Computed values

Fe₅Sn in P3̄m1; DFT-r2SCAN; cell parameter a: 4.176 Å; lattice parameter c: 5.230 Å; density ρ: 8.365 g cm⁻³; mean nearest-neighbor separation: 2.485 Å
RbSnSb in R3m; MVS; mh* (harmonic average over directions): 0.359 m_0
CoMgSb in F4̄3m; MACE-MPA-0 (machine-learned potential); Voigt–Reuss–Hill shear modulus: 35.95 GPa; isotropic Young's modulus in the Voigt–Reuss–Hill (VRH) scheme: 92.92 GPa; single-crystal elastic constant C11: 125.0 GPa; single-crystal elastic constant C12: 49.36 GPa; single-crystal elastic constant C44: 34.77 GPa; Poisson's ratio νH in the Hill approximation: 0.292
Pb₂ZnSnTe₄ in R3m; DFT-PBEsol; density ρ: 7.683 g cm⁻³; mean nearest-neighbor separation: 3.053 Å; cell parameter a: 4.380 Å; lattice parameter c: 43.28 Å; mean bond length between the Zn site and its 6 nearest neighbours: 2.925 Å
MgCd₅Se₂Te₄ in P3m1; DFT-r2SCAN; mh* (harmonic average over directions): 0.318 m_0
Zr₅Co in P4/mmm, sheared by +3% between the [100] and [001] axes; DFT-PBEsol; lowest zone-centre optic mode frequency (negative when imaginary): 59.71 cm-1
scheelite-type ZrGeO₄; DFT (LDA); mean atomic volume: 10 Å^3/atom [expt.: volume = 10.41 Å³/atom (diffraction)]
Ba2HfSe4 in I4/mmm; DFT-r2SCAN; theoretical minimum direct band gap: 1.031 eV
BiCrF₆ in R3̄; r²SCAN50; magnetization M: 0.4 μ_B/atom
Ti₃Pt₄ in I4/mmm, uniaxially strained by +1.6% along [100], zero transverse strain; DFT-PBEsol (remark: without LO-TO splitting); highest optical phonon frequency at Γ: 264 cm-1
TiVC₂ in P6̄m2; PET-OMAD-S (machine-learned potential) (remark: without LO-TO splitting); highest optical phonon frequency at Γ: 708 cm-1
MgNiIn in I4mm; WC; electronic density of states near the Fermi level (within about 0.2 eV): 0.390 states/eV per atom; avg. Fermi velocity vF: 6.314 10⁵ m/s
CaZn₃SSe₃ in P3m1; r²SCAN+D4; mh* (harmonic average over directions): 0.621 m_0
Pb₄CdSe₂Te₃ in R3m; DFT (LDA); lowest zone-centre optic mode frequency (negative when imaginary): 35.24 cm-1
OsPt₂ in P3̄m1; DFT-HSE06 (remark: without LO-TO splitting); highest optical phonon frequency at Γ: 176 cm-1
HfTiAl₂ in P4/mmm, sheared by +4.5% between the [001] and [110] axes; DFT-HSE06; electronic density of states near the Fermi level (within about 0.2 eV): 0.561 states/eV per atom; avg. Fermi velocity vF: 5.277 10⁵ m/s; strain energy: 12.45 meV per atom; shearing stress: 5.101 GPa
wurtzite CdSe, biaxial ε∥ = -1%, (101̄0) plane; HSEsol; lowest zone-centre optic mode frequency (negative when imaginary): 34.30 cm-1
CV2 in P-3m1, +2% uniaxial strain along [0001]; DFT-PBEsol; electronic density of states near the Fermi level (within about 0.2 eV): 0.504 states/eV per atom; avg. Fermi velocity vF: 2.074 10⁵ m/s; strain energy: 5.419 meV per atom; σ_uniaxial (tensile > 0): 8.267 GPa
RbIF₂ in P6₃/mmc; DFT-PBEsol; E_f: -1.9 eV atom⁻¹
In2AlGaS4 in P1; PBE0; theoretical band gap: 1.9 eV
RbAg₃Te₂ in P3̄m1; DFT (LDA) (remark: doubtful: it relaxed to a cell whose proportions differ from the given one's by over 8%); mean atomic volume: 31 Å^3/atom [expt.: RbAg3Te2 (C2/m): volume = 28.47 Å³/atom (diffraction)]
BaCaCdAs₂ in Cmc2₁; DFT-PBEsol; conduction-band effective mass: 0.32 m_0
SrCu₂Al₃ in P6/mmm; DFT-HSE06; mean atomic volume: 18 Å^3/atom
BaCa₄Cd in P4/mmm, (001) biaxial strain, ε∥ = +3%, ε⊥ = 0; AM05; electronic density of states near the Fermi level (within about 0.2 eV): 1.037 states/eV per atom; strain energy: 10.68 meV per atom; mean in-plane stress σ∥ (positive = tensile): 1.502 GPa